DFT results

MACE-MPA-0 (machine-learned potential) gives Cu₂RhTi in I4/mmm (uniaxial strain ∥ [100]: +1.5%) a mean atomic volume of 13.4 Å^3/atom. r2SCAN+rVV10 gives NiRu₃Zr₂ in R3̄m a mean atomic volume of 15.6 Å^3/atom. vdW-DF-C09 gives Na2SiMoN4 in I-4 a mean atomic volume of 13.6 Å^3/atom. SevenNet-0 (machine-learned potential) gives La₂Mg in I4/mmm (remark: doubtful: it relaxed to a cell whose proportions differ from the given one's by over 8%) a mean atomic volume of 33.3 Å^3/atom. PET-OMat-S+D3(BJ) (machine-learned potential) gives silicon(IV) sulfide in C2/m a mean atomic volume of 16.8 Å^3/atom. As measured, SiS2 (I-42d) has a volume of 21.34 Å³/atom (diffraction). r2SCAN predicts that Ni₇Ti₂ in C2/m has a mean atomic volume of 11.6 Å^3/atom. PBEsol predicts that WPd2Ag in P4/mmm (at 16 GPa) has a mean atomic volume of 14.5 Å^3/atom. MACE-MPA-0 (machine-learned potential) gives Al₃In₄Sb₇ in R3m a mean atomic volume of 33.4 Å^3/atom. r2SCAN predicts that IrPt2Cu3 in Pmmm has a mean atomic volume of 13.4 Å^3/atom. PBEsol predicts that table salt in R3m has a mean atomic volume of 29.3 Å^3/atom. As measured, NaCl (Fm-3m) has a volume of 22.43 Å³/atom (298 K, diffraction). PBEsol predicts that BeZnSe2 in Pmc21 has a mean atomic volume of 19.5 Å^3/atom. PET-OMat-S (machine-learned potential) gives La₂MnNi₃Sn₄ in P4̄m2 (remark: not the ground state) a mean atomic volume of 21.2 Å^3/atom. vdW-DF-C09 predicts that zinc tin antimonide in I4̄2d has a mean atomic volume of 32.0 Å^3/atom. PET-MAD-S 1.6 (machine-learned potential) gives Pd₈Zr in I4/mmm (external pressure of 2 GPa) a mean atomic volume of 15.4 Å^3/atom. PBEsol predicts that MnGaGe in P4/nmm (spins alternating (001) planes) has a mean atomic volume of 14.6 Å^3/atom. HSE06+D3(BJ) gives C₁₂H₁₈Cd₂Cl₄N₆Se₂ in P1̄ a mean atomic volume of 12.2 Å^3/atom. r2SCAN predicts that Pb2CdSnTe4 in Imm2 has a mean atomic volume of 32.7 Å^3/atom. r2SCAN gives BGa₄In₃Sb₈ in P3m1 (uniaxial strain ∥ [112̄0]: +2.4%) a mean atomic volume of 30.2 Å^3/atom. PBEsol predicts that DyPtSb in I4̄m2 has a mean atomic volume of 23.3 Å^3/atom. r2SCAN gives La₃Mg₂Sn in Cmmm (uniaxial strain ∥ [010]: -1.2%) a mean atomic volume of 30.9 Å^3/atom. PBEsol gives Ba4ZnCuF12 in C2/m a mean atomic volume of 14.9 Å^3/atom. r2SCAN predicts that Cu₂Na₄PSb in Amm2 has a mean atomic volume of 21.9 Å^3/atom. SOGGA predicts that Ta3Ir4Ti in P4/mmm has a mean atomic volume of 15.3 Å^3/atom. vdW-DF3-opt2 predicts that CrGa12 in Im-3 has a mean atomic volume of 16.7 Å^3/atom.